{"compound": "ScSb2Se2S2Br", "space_group": "C2/m", "system": "-1% uniaxial deformation along [010]", "method": "DD-r2SCANH", "calculated energy gap [eV]": 2.04}
{"compound": "V2Se", "space_group": "P4/nmm", "method": "r2SCAN", "density of states within about 0.4 eV of the Fermi energy [states/eV per atom]": 0.749}
{"compound": "Co2PtNi", "space_group": "I4/mmm", "method": "EAM (force field)", "lowest optical phonon frequency at Γ (imaginary shown as negative) [1/cm]": 147.7}
{"compound": "Ti2ScB4", "space_group": "Immm", "method": "HSE06", "calculated energy gap [eV]": 0.00}
{"compound": "Sn2Ca2SrBa", "space_group": "Pmn21", "method": "HSE06", "heat of formation [eV/atom]": -0.75}
{"compound": "Sn2CuPd", "space_group": "Fm-3m", "method": "PBEsol", "heat of formation [eV/atom]": -0.11}
{"compound": "EuB2", "space_group": "I4/mmm", "system": "cell parameters taken from EuC2", "method": "PET-OMat-S (machine-learned potential)", "lowest optical phonon frequency at Γ (imaginary shown as negative) [1/cm]": -200.8}
{"compound": "ordered Cd0.5Hg0.5Te", "space_group": "Pmn21", "method": "SCAN+rVV10", "mixing enthalpy with respect to P42/mnm CdTe and P42/mnm HgTe [meV atom⁻¹]": 5.131}
{"compound": "Sb2Al2N3P", "space_group": "P3m1", "method": "HSE06", "heat of formation [eV/atom]": -0.25}
{"compound": "SiGe3", "space_group": "R3m", "system": "-3% biaxial strain in the (0001) plane", "method": "rev-vdW-DF2", "calculated energy gap [eV]": 0.17}
{"compound": "chloromagnesite (MgCl2)", "system": "[1-100]–[11-20] shear strain: +1.8%", "method": "HSE06+D3", "calculated minimum direct band gap [eV]": 7.048, "total energy per atom referenced to zero strain [meV atom⁻¹]": 0.620, "shear stress [GPa]": 0.479, "experimental value": "unstrained MgCl2 (R-3m): band gap = 7.5 eV (estimated from Cl K X-ray emission and absorption spectra)"}
{"compound": "Nb3TiB4", "space_group": "Pmm2", "method": "HSE06", "Debye characteristic temperature from elastic data [K]": 832.7}
{"compound": "VRh3", "space_group": "Pm-3m", "method": "HISS", "remark": "without LO-TO splitting", "highest-frequency Γ mode without LO–TO splitting [1/cm]": 258}
{"compound": "CuPdBa2", "space_group": "Amm2", "method": "r2SCAN", "bulk modulus [GPa]": 24}
{"compound": "BaSrPdGa", "space_group": "R3m", "method": "HSE06", "calculated energy gap [eV]": 0.00}
{"compound": "SnPb4Se2Te3", "space_group": "R3m", "system": "biaxially strained by -3% in the (0001) plane", "method": "MACE-MPA-0 (machine-learned potential)", "lowest optical phonon frequency at Γ (imaginary shown as negative) [1/cm]": 30.15}
{"compound": "CdTa8", "space_group": "I4/mmm", "method": "PET-OMat-S (machine-learned potential)", "VRH shear modulus G [GPa]": 51.95, "modulus of elasticity (Hill average) [GPa]": 141.4, "C11 [GPa]": 207.7, "C12 [GPa]": 152.6, "C13 [GPa]": 148.9, "C33 [GPa]": 215.1}
{"compound": "β-Mg3As2", "method": "LDA", "volume [Å³ per atom]": 20.4, "experimental value": "Mg3As2 (Pn-3m): volume = 22.70 Å³/atom (diffraction)"}
{"compound": "zircon-type VScO4", "space_group": "I41/amd", "method": "r2SCAN", "a [angstrom]": 6.798, "unit-cell parameter c [angstrom]": 6.132, "mass per unit volume [g/cm3]": 3.748, "mean NN distance [angstrom]": 1.778, "shortest interatomic distance involving V [angstrom]": 1.707, "experimental value": "a = 6.779, c = 6.132 Å (powder X-ray diffraction), density = 3600 kg/m³, or 3.6 g/cm³"}
{"compound": "WAlLuO6", "space_group": "P312", "method": "r2SCAN", "calculated energy gap [eV]": 3.40}
{"compound": "Mo2TiTaP4", "space_group": "Amm2", "method": "r2SCAN", "dimensionless electron–phonon coupling λel-ph": 0.240, "electron MFP at 300 K [nm]": 8.433}
{"compound": "Zn3Mg2S2Te3", "space_group": "Imm2", "method": "r2SCAN", "electron effective mass [m0]": 0.18}
{"compound": "Y4BNS2", "space_group": "P2/m", "method": "rVV10", "remark": "doubtful: it includes the strain energy of another functional's geometry", "heat of formation [eV/atom]": -1.60}
{"compound": "Sn2CaK2S4", "space_group": "C2/m", "system": "biaxially strained by +2.4% in the (100) plane", "method": "WC", "calculated energy gap [eV]": 0.99}